{"compound": "V₂Ir₃Al", "space_group": "#123", "method": "r2SCAN", "heat of formation [eV per atom]": -0.71}
{"compound": "NbPt₂(110) surface", "space_group": "#139", "system": "9.6 Å film", "method": "HISS", "D(E) averaged from about 0.2 eV below to about 0.2 eV above EF [states/eV per atom]": 0.416}
{"compound": "PdSe(11-20) surface", "space_group": "#160", "system": "21.2 Å film", "method": "LDA", "D(E) averaged from about 0.2 eV below to about 0.2 eV above EF [states/eV per atom]": 0.442}
{"compound": "MnCo₄Pd(110) surface", "space_group": "#10", "system": "8.9 Å film", "method": "HSE06", "calculated electronic band gap [eV]": 0.00}
{"compound": "Ca2OPo", "space_group": "P4/nmm", "method": "HSE06", "a-axis lattice constant [Å]": 4.569, "c [Å]": 9.198, "crystallographic density Dx [g/cm³]": 5.277, "mean nearest-neighbour (NN) spacing [Å]": 2.525, "mean nearest-neighbor distance dNN(Ca) [Å]": 2.313}
{"compound": "V5MnFe4", "space_group": "P4/mmm", "method": "r2SCAN", "remark": "doubtful", "calculated electronic band gap [eV]": 0.00}
{"compound": "HfPdCuIn", "space_group": "F-43m", "system": "(110) surface, 11.3 Å film", "method": "r2SCAN", "calculated electronic band gap [eV]": 0.00}
{"compound": "alpha-cristobalite SiO2", "space_group": "P41212", "method": "BKS (force field)", "mean atomic volume [Å^3/atom]": 13.2, "experiment": "volume 14.11 Å³/atom (10 K, diffraction)"}
{"compound": "Co₃GaC", "space_group": "#221", "method": "r2SCAN+SOC", "D(E) averaged from about 0.4 eV below to about 0.4 eV above EF [states/eV per atom]": 0.724}
{"compound": "TiIrGe", "space_group": "#190", "system": "Pb dopant on a Ge site (Pb_Ge), 1 in 12", "method": "r2SCAN+SOC", "remark": "doubtful: the average over energy may be far from the value at the Fermi level itself, and can even change the other way", "D(E) averaged from about 0.4 eV below to about 0.4 eV above EF [states/eV per atom]": 0.359}
{"compound": "PuOCl(100) surface", "space_group": "#129", "system": "3.9 Å film", "method": "HSE06", "maximum local spin moment [μB]": 4.209}
{"compound": "ZrWSi", "system": "(001) film, about 8 Å thick (on the ordered crystal's own axes), with Ta for the outermost Zr", "method": "MS1", "D(E) averaged from about 0.2 eV below to about 0.2 eV above EF [states/eV per atom]": 0.608}
{"compound": "Ru₄Co₃Au₂", "space_group": "#42", "method": "PBEsol", "remark": "not the ground state", "D(E) averaged from about 0.4 eV below to about 0.4 eV above EF [states/eV per atom]": 1.222, "spin polarisation in the vicinity of the Fermi level [%]": -5.95, "maximum local spin moment [μB]": 1.591, "mixing enthalpy with respect to I4/mmm Ru₄Au₅ and I4/mmm Ru₄Co₅ [meV atom⁻¹]": 47.18}
{"compound": "KNa2Sb", "space_group": "Fm-3m", "system": "(110) surface, 5.4 Å film", "method": "HISS", "conduction band minimum below the vacuum level [eV]": 1.93, "experiment": "KNa2Sb (Fm-3m): electron affinity 1 eV"}
{"compound": "CaNi₄Si₆(001) surface", "space_group": "#121", "system": "4.2 Å film", "method": "r2SCAN+rVV10", "remark": "doubtful", "D(E) averaged from about 0.2 eV below to about 0.2 eV above EF [states/eV per atom]": 0.417}
{"compound": "CaZn₂Sb₂(10-11) surface", "space_group": "#164", "system": "6.8 Å film", "method": "LDA", "calculated lowest direct band-gap energy E_dir [eV]": 0.785, "experiment": "bulk CaZn2Sb2 (P-3m1): band gap 0.26 eV (polycrystal, thermal gap from the Seebeck maximum)"}
{"compound": "Ti₂TeSe₆", "space_group": "#12", "system": "ultrathin sheet, 1 layer", "method": "MS-B86bl", "remark": "doubtful: it includes the strain energy of another functional's geometry", "heat of formation [eV per atom]": -0.74}
{"compound": "NbWMo2Si8", "space_group": "I4/mmm", "system": "neutral W-on-Mo antisite, 24-atom cell, from the pure elements", "method": "PET-OMat-S (machine-learned potential)", "defect formation energy [eV]": 0.46}
{"compound": "CaRu₂P₂", "space_group": "#139", "system": "neutral C in an interstitial position (Cᵢ), 25-atom cell, from the pure elements", "method": "LDA", "remark": "doubtful: it includes the strain energy of another functional's geometry", "defect formation energy [eV]": 1.86}
{"compound": "MnFeNiGa", "space_group": "#216", "method": "r2SCAN", "remark": "doubtful: it includes the strain energy of another functional's geometry", "heat of formation [eV per atom]": -0.16}
{"compound": "PdPb₂(100) surface", "space_group": "#140", "system": "17.2 Å film", "method": "HSE06", "D(E) averaged from about 0.2 eV below to about 0.2 eV above EF [states/eV per atom]": 0.439}
{"compound": "ScIn", "space_group": "#123", "system": "Hf dopant on a Sc site (Hf_Sc), 1 in 16", "method": "r2SCAN", "D(E) averaged from about 0.4 eV below to about 0.4 eV above EF [states/eV per atom]": 0.800}
{"compound": "Ta₂PtPd₄(100) surface", "space_group": "#12", "system": "4.4 Å film", "method": "SOGGA", "remark": "doubtful: it includes the strain energy of another functional's geometry", "γ_surf [J m-2]": 2.49}
{"compound": "orthorhombic perovskite ZnGeO₃", "system": "Cd dopant on a Zn site (Cd_Zn), 1 in 8", "method": "HISS", "calculated maximum bandgap in the neighbourhood of the Fermi energy [eV]": 4.902, "calculated ε(lowest unoccupied) − ε(highest occupied) [eV]": 4.902}